{"compound": "trigonal silver nickel gold fluoride AgNiAuF6", "space_group": "P-31c, trigonal", "method": "r2SCAN+U", "field gradient Vzz (Au) [×10²¹ V/m²]": 1.48, "field gradient's asymmetry (Au)": 0.00, "quadrupole coupling size (Au) [MHz]": 19.6, "highest NQR line (Au) [MHz]": 9.78}
{"compound": "orthorhombic intermetallic WRu2Ir", "space_group": "Cmcm, orthorhombic", "method": "r²SCAN", "field gradient's asymmetry (Ru)": 0.02}
{"compound": "trigonal GaFeTeO6", "space_group": "P-31c, trigonal", "method": "r2SCAN+SOC", "orbital moments (spins along c, Fe) [μB]": 0.015, "orbital moments (spins along [1 −1 0], Fe) [μB]": 0.017}
{"compound": "rhombohedral zinc indium gallium oxide ZnInGaO4", "space_group": "R3m, rhombohedral", "system": "substitutional K on the Zn site, in the growth that favours it most", "method": "r2SCAN with HSE06 band edges", "remark": "further charges may be stable", "formation energy with Fermi level in mid gap [eV]": 3.04}
{"compound": "orthorhombic Ti3GeO8", "space_group": "C222, orthorhombic", "method": "r²SCAN", "rms displacement along one axis at 298 K (Ti) [Å]": 0.063, "rms displacement along one axis at 298 K (Ge) [Å]": 0.059, "rms displacement along one axis at 298 K (O) [Å]": 0.077}
{"compound": "CsHgIrF6", "space_group": "P312", "system": "193Ir Mössbauer spectrum", "method": "r²SCAN", "quadrupole splitting (Ir) [mm/s]": -0.70, "field gradient Vzz (Ir) [×10²¹ V/m²]": -4.56, "field gradient's asymmetry (Ir)": 0.00}
{"compound": "monoclinic intermetallic Sr4Au2Bi5", "space_group": "P2/m, monoclinic", "method": "r2SCAN+rVV10", "field gradient Vzz (Au) [×10²¹ V/m²]": 39.3, "field gradient's asymmetry (Au)": 0.54, "quadrupole coupling size (Au) [MHz]": 519, "highest NQR line (Au) [MHz]": 272}
{"compound": "orthorhombic La5B4N9", "space_group": "Pbcm, orthorhombic", "system": "electrons as charge carriers", "method": "r2SCAN+SOC", "Seebeck coefficient at 300 K (doping 1e+21 per cm³) [μV/K]": -59}
{"compound": "orthorhombic intermetallic MnFe14Co", "space_group": "Cmmm, orthorhombic", "method": "r2SCAN+SOC", "orbital moments (spins along b, Co) [μB]": 0.070}
{"compound": "monoclinic cesium cerium hafnium sulfide Cs2Ce2HfS6", "space_group": "C2/m, monoclinic", "method": "r2SCAN+rVV10 shifted to the HSE06 gap", "refractive index at 589 nm (perpendicular to the ab plane)": 2.00, "refractive index at 589 nm (along b)": 2.14, "refractive index at 589 nm (along a)": 2.14}
{"compound": "monoclinic CdAg2SiTe3S", "space_group": "Cm, monoclinic", "method": "r2SCAN+rVV10", "rms displacement along one axis at 298 K (Ag) [Å]": 0.196, "rms displacement along one axis at 298 K (Cd) [Å]": 0.159, "rms displacement along one axis at 298 K (Si) [Å]": 0.112, "rms displacement along one axis at 298 K (Te) [Å]": 0.139, "rms displacement along one axis at 298 K (S) [Å]": 0.131}
{"compound": "monoclinic lead copper oxide PbCu2O2", "space_group": "C2/c, monoclinic", "system": "on the r2SCAN structure", "observed": "band gap 1.7 eV (powder, optical measurement)", "method": "G₀W₀@r2SCAN", "calculated band gap [eV]": 1.54}